compound  symmetry  method  elastic shear modulus [GPa]  Young's modulus E [GPa]  Poisson coefficient  crystallographic density D_x [g/cm^3]  inverse volume compressibility [GPa]  universal elastic anisotropy index  expt.
ZrTiO4  I41md  r²SCAN  100  262  0.30  4.84  218  2.0  ZrTiO4 (alloy, Pbcn): Young's modulus 161 GPa (impulse excitation on ceramics of several porosities); ZrTiO4 (columbite-type (alpha-PbO2), disordered cations, Pbcn): bulk modulus 144 GPa (ceramic, 300 K, high-pressure x-ray diffraction); ZrTiO4 (orthorhombic, Pbcn): density 5.15 g/cm³ (theoretical density from unit cell)
Sc6AlAs2  P-62m  r²SCAN  48.5  121  0.25  3.92  79.4  0.07  -
rhombohedral Ti₂CO  R3m, no. 160  r²SCAN  148  369  0.24  5.12  238  0.48  -
orthorhombic Ti₂HfAs  Cmcm, no. 63  r²SCAN  78.7  199  0.26  8.28  139  0.32  -
orthorhombic InMg₂Ca  Pmmn, no. 59  r²SCAN  23.0  57.0  0.24  3.19  35.6  1.3  -
orthorhombic Zn₁₁Ca₃  Immm, no. 71  r²SCAN  31.7  81.3  0.28  5.52  62.3  0.96  -
Y3AgAu2  P4/mmm  r²SCAN  32.8  87.5  0.33  9.14  86.7  0.02  -
tetragonal Ir₃ZrSc₂  P4/mmm, no. 123  r²SCAN  76.0  200  0.31  12.3  178  0.06  -
orthorhombic K₃ErSi₃O₁₀H₂  Pnma, no. 62  r²SCAN  31.6  79.9  0.26  3.41  52.7  0.99  -
orthorhombic Ga₂CoSc  Cmcm, no. 63  r²SCAN  50.0  132  0.32  6.62  119  1.8  -
Ti2CoRhBi2  Pm  r²SCAN  52.1  138  0.33  9.82  136  0.11  -
tetragonal CdRh₂La₂  P4/mbm, no. 127  r²SCAN  20.8  57.4  0.38  8.49  80.2  0.27  -
orthorhombic CuRhNiZr  Pmmm, no. 47  r²SCAN  80.0  210  0.31  9.37  185  0.32  -
rhombohedral Ti₃CrMg₂S₈  R3̄m, no. 166  r²SCAN  25.9  70.4  0.36  3.02  82.0  1.1  -
monoclinic Au₂NiCa₈  C2/m, no. 12  r²SCAN  9.2  25.0  0.35  3.48  28.4  2.9  -
tetragonal SnAu₄Cu₄  I4/m, no. 87  r²SCAN  16.2  46.5  0.44  13.6  120  1.5  -